DFT results

PBEsol run on tetragonal LaCoP [I41md], (001) biaxial strain, ε = +0.8% (remark: without LO-TO splitting) finished: ω_max(Γ) = 319 1/cm
MACE-MPA-0 (machine-learned potential) run on Ca2La2CuAgP4 [Cm] (remark: without LO-TO splitting) finished: ω_max(Γ) = 273 1/cm
r2SCAN run on monoclinic MoW3O12 [Pm], (001) biaxial strain, ε = +0.8% (remark: without LO-TO splitting) finished: ω_max(Γ) = 1040 1/cm
PBEsol run on rhombohedral RbK2LaCl6 [R3], uniaxially strained by +3% along [0001] (remark: without LO-TO splitting) finished: ω_max(Γ) = 242 1/cm
HSE06 run on tetragonal Rb2SrSnTe4 [I-42m] (remark: without LO-TO splitting) finished: ω_max(Γ) = 184 1/cm
GAM run on trigonal MgSc2GeO6 [P-3m1] (remark: without LO-TO splitting) finished: ω_max(Γ) = 737 1/cm
r2SCAN+rVV10 run on GeClBr [C2/m], at 2 GPa (remark: without LO-TO splitting) finished: ω_max(Γ) = 265 1/cm
Stillinger-Weber (force field) run on monoclinic Cd3ZnS3Te [Pm], (010) biaxial strain, ε = -1% (remark: without LO-TO splitting) finished: ω_max(Γ) = 432 1/cm
PET-OMat-S (machine-learned potential) run on orthorhombic MnPt5 [Cmmm] (remark: without LO-TO splitting) finished: ω_max(Γ) = 199 1/cm
r2SCAN run on tetragonal Na2ZnSiS4 [I-4], fixed Na2ZnSiSe4 cell (remark: without LO-TO splitting) finished: ω_max(Γ) = 465 1/cm
PBEsol run on γ-Mg2GeO4, uniaxially strained by -1.5% along [001] (remark: without LO-TO splitting) finished: ω_max(Γ) = 751 1/cm; vs lab value: unstrained Mg2GeO4 (Fd-3m): highest zone-centre phonon 777 cm⁻¹ (powder, Raman)
PET-OMAD-S (machine-learned potential) run on tetragonal TiZn2Sn [P4/mmm] (remark: without LO-TO splitting) finished: ω_max(Γ) = 252 1/cm
r2SCAN run on tetragonal HfPt2Si2 [I4/mmm] (remark: without LO-TO splitting) finished: ω_max(Γ) = 559 1/cm
PBEsol run on cubic CrNi3 [Pm-3m], fixed CrIr3 cell (remark: without LO-TO splitting) finished: ω_max(Γ) = 152 1/cm
PBEsol run on monoclinic OsRuP4 [P2/m] (remark: without LO-TO splitting) finished: ω_max(Γ) = 525 1/cm
PBEsol run on tetragonal MgLa4Al [P4/mmm] (remark: without LO-TO splitting) finished: ω_max(Γ) = 210 1/cm
HSE06+D3(BJ) run on monoclinic LaSc2F3At6 [Cm] (remark: without LO-TO splitting) finished: ω_max(Γ) = 299 1/cm
MACE-MPA-0 (machine-learned potential) run on MnAl [Pm-3m], +0.8% biaxial strain in the (110) plane (remark: without LO-TO splitting) finished: ω_max(Γ) = 266 1/cm
rVV10 run on monoclinic BiSeBr [P21/m] (remark: without LO-TO splitting) finished: ω_max(Γ) = 171 1/cm; vs lab value: BiSeBr (Pnma): highest zone-centre phonon 180 cm⁻¹ (film, Raman)
r2SCAN run on rhombohedral SbAlF6 [R-3] (remark: without LO-TO splitting) finished: ω_max(Γ) = 596 1/cm
PBEsol run on tetragonal Cu4P [I4/m], fixed Cu4As cell (remark: without LO-TO splitting) finished: ω_max(Γ) = 199 1/cm
r2SCAN run on monoclinic KNaGe2H6 [Pm] (remark: without LO-TO splitting) finished: ω_max(Γ) = 1828 1/cm
PBEsol run on Zn2STe [I-42d] (remark: without LO-TO splitting) finished: ω_max(Γ) = 302 1/cm
r2SCAN run on monoclinic Cu4SnPbS6 [Cm] (remark: without LO-TO splitting) finished: ω_max(Γ) = 326 1/cm
PBEsol run on tetragonal ZrTiPt2Si2 [P-4m2], (100) biaxial strain, ε = -1.6% (remark: without LO-TO splitting) finished: ω_max(Γ) = 369 1/cm
HSE06 run on tetragonal Al4NP2As [P-4m2] (remark: without LO-TO splitting) finished: ω_max(Γ) = 533 1/cm
PET-OMat-S (machine-learned potential) run on orthorhombic NbCuNi6 [Cmmm], pressure: 4 GPa (remark: without LO-TO splitting) finished: ω_max(Γ) = 282 1/cm
PBEsol run on tetragonal Pb2VO4 [I4/mmm] (remark: without LO-TO splitting) finished: ω_max(Γ) = 525 1/cm
PET-MAD-S 1.6 (machine-learned potential) run on orthorhombic HfZrCN [Pmn21] (remark: without LO-TO splitting) finished: ω_max(Γ) = 601 1/cm
r2SCAN+D3(BJ) run on VHfS3Se [P3m1] (remark: without LO-TO splitting) finished: ω_max(Γ) = 350 1/cm
SevenNet-0 (machine-learned potential) run on Pt2Zn2Ga [P-3m1] (remark: without LO-TO splitting) finished: ω_max(Γ) = 185 1/cm
HSEsol run on monoclinic SbTe5 [P2/m] (remark: without LO-TO splitting) finished: ω_max(Γ) = 153 1/cm